| compound | space group | system | theory | remark | result | lab value |
|---|---|---|---|---|---|---|
| MgO | Fm-3m | +3% shear strain between [001] and [110] | PBE+D3(BJ) | - | hole eff. mass (directional harmonic avg.) 0.884 m_e; ΔE vs. the undeformed cell 3.810 meV/atom; tangential stress 4.352 GPa | - |
| BTa$_2$ | P$\bar{3}$m1 | - | DFT (PBE) | - | E$_{form}$ -0.38 eV atom⁻¹ | - |
| antifluorite Na$_2$Se | - | +1% (111) biaxial strain | RPBE | - | volume per atom 28.9 Å³ per atom | unstrained Na2Se (Fm-3m): volume 26.31 Å³/atom (diffraction) |
| Ag$_2$AlSc | Fm$\bar{3}$m | - | DFT (PBEsol) | without LO-TO splitting | highest phonon wavenumber at q = 0 (without LO–TO splitting) 239 cm^-1 | - |
| B19 Mg$_{0.5}$Cd$_{0.5}$ | - | - | DFT-LDA | - | volume per atom 19.4 Å³ per atom | volume 21.31 Å³/atom (diffraction) |
| cubic O$_2$Ti | Fm$\bar{3}$m | - | GFN1-xTB (tight binding) | - | volume per atom 9.0 Å³ per atom | O2Ti (P42/mnm): volume 10.41 Å³/atom (diffraction) |
| CHfN$_2$Ti$_2$ | I4mm | - | SevenNet-l3i5 (machine-learned potential) | without LO-TO splitting | highest phonon wavenumber at q = 0 (without LO–TO splitting) 657 cm^-1 | - |
| C$_2$HfTa | P4/mmm | - | DFT (r2SCAN) | - | E$_{form}$ -0.95 eV atom⁻¹ | - |